Benchmark for C22H12S2 (P21)

Volume
- calculated, r2SCAN+D3(BJ): 10.3 Å³/atom
- calculated, rVV10: 10.25 Å³/atom
- calculated, r2SCAN+D4: 10.36 Å³/atom
- calculated, SevenNet-0+D3(BJ) (machine-learned potential): 9.943 Å³/atom
- calculated, r2SCAN+rVV10: 10.17 Å³/atom
- expt.: 10.66 Å³/atom (293 K, diffraction)